ScMoGa in Imma was studied in r2SCAN meta-GGA, where its unscreened plasma energy of free electrons equals 4.02 eV, its least unscreened plasma energy over polarisations equals 3.11 eV, its lowest plasmon equals 17.61 eV, its sunlight absorbed by an opaque piece equals 41 %, its daylight through a 10 nm film equals 21 % and its width of hyperbolic range equals 0.00 eV. Y<sub>6</sub>NS<sub>5</sub> in C2/m was studied in r2SCAN meta-GGA, where its interband ε2 (3 eV) equals 1.6 and its interband ε2 (5 eV) equals 4.6. Within r2SCAN meta-GGA, double perovskite barium erbium niobate is found to have a shear modulus of 91.0 GPa, a Young's modulus of 228 GPa, a Poisson ratio of 0.25, a density of 7.02 g/cm³, a hydrostatic bulk modulus of 154 GPa and a universal anisotropy index of 0.19. Within r2SCAN+rVV10, Tl<sub>2</sub>HgIn<sub>2</sub>Cl<sub>6</sub> in P-1 is found to have a mean Bader basin volume (Tl) of 29.4 Å³, a mean Bader basin volume (Hg) of 33.8 Å³, a mean Bader basin volume (In) of 19.5 Å³ and a mean Bader basin volume (Cl) of 28.3 Å³. Pd<sub>7</sub>Au<sub>5</sub> in C2/m was studied in r2SCAN meta-GGA, where its permittivity at 633 nm (ε1) equals -8.2 and its permittivity at 633 nm (ε2) equals 19. modified spinel Mg<sub>2</sub>SiO<sub>4</sub> was studied in GW (G₀W₀@r2SCAN), where its calculated least direct gap equals 8.37 eV, its quasiparticle weight at valence top equals 0.81 and its quasiparticle weight at conduction bottom equals 0.86. In the lab, Mg2SiO4 (Pnma) shows an optical gap of 8.4 eV (optical absorption and reflectivity). Within r2SCAN meta-GGA, YNi<sub>4</sub>Au<sub>8</sub> in I4/mmm is found to have a hydrostatic bulk modulus of 139 GPa. Within r2SCAN meta-GGA, Ca2GeSi in P21/m is found to have a volume of 24 Å³ per atom. Within r2SCAN meta-GGA, La2NiCu3 in Pmm2 is found to have a permittivity at 633 nm (ε1) of -6.3 and a permittivity at 633 nm (ε2) of 15. Within r2SCAN meta-GGA, CaZr<sub>2</sub>Rh<sub>3</sub> in P4/mmm is found to have a reflectance (450 nm) of 39 %, a reflectance (550 nm) of 40 %, a reflectance (633 nm) of 44 % and a reflectance (650 nm) of 46 %. Within r2SCAN meta-GGA, LaCu2Al3 in Cmcm is found to have a states at the Fermi level of 0.31 per eV per atom. Within r2SCAN meta-GGA, monoclinic La2IrAgAl in P21/m is found to have a reflectance (450 nm) of 47 %, a reflectance (550 nm) of 52 %, a reflectance (633 nm) of 53 % and a reflectance (650 nm) of 54 %. Sr2ZnIrO6 in I4/m was studied in r2SCAN meta-GGA, where its bulk modulus equals 150 GPa. RuRh<sub>2</sub>Ga<sub>3</sub> in P-3m1 was studied in r2SCAN meta-GGA, where its absorption of a small sphere in water (400 to 700 nm) equals 15 μm²/μm³ and its absorption of a small sphere in water (700 to 1350 nm) equals 7.9 μm²/μm³. BaSc2Bi2 in I4/mmm was studied in r2SCAN+rVV10, where its shear modulus equals 18.9 GPa, its Young's modulus equals 49.0 GPa, its Poisson ratio equals 0.30, its density equals 6.60 g/cm³, its hydrostatic bulk modulus equals 40.1 GPa and its universal anisotropy index equals 0.03. Within r2SCAN+rVV10, Rb2Ni2PtSe4 in Fmmm is found to have a volume of 25 Å³ per atom.